Benchmark for ikaite (CaCO3·6H2O)

Volume: calculated: r2SCAN+D3 7.84 Å³/atom; r2SCAN+rVV10 7.79 Å³/atom | measured: 8.24 Å³/atom (253 K, diffraction)
Density: calculated: r2SCAN+rVV10 1.93 g/cm³; r2SCAN+D3 1.92 g/cm³ | measured: 1.82 g/cm³ (ikaite, directly measured)